Calculated properties

DFT-LDA run on In4TeSe2S (Pm), sheet, 2 layers (remark: doubtful) finished: electron affinity = 5.0 eV
DFT (PBEsol) run on CoScTe (F-43m), (1 1 0) slab, thickness t = 8.4 Å finished: electron affinity = 3.5 eV
HSE06@PBE run on ordered Cd0.5Zn0.5S (P3m1), (11-20) slab, thickness t = 5.9 Å finished: electron affinity = 3.6 eV
PBE+D3(BJ) run on monoclinic InSe (C2/m), nanosheet, 2 layers thick finished: electron affinity = 4.0 eV; vs lab value: InSe (layered, R3m): electron affinity 4.45 eV (few layers)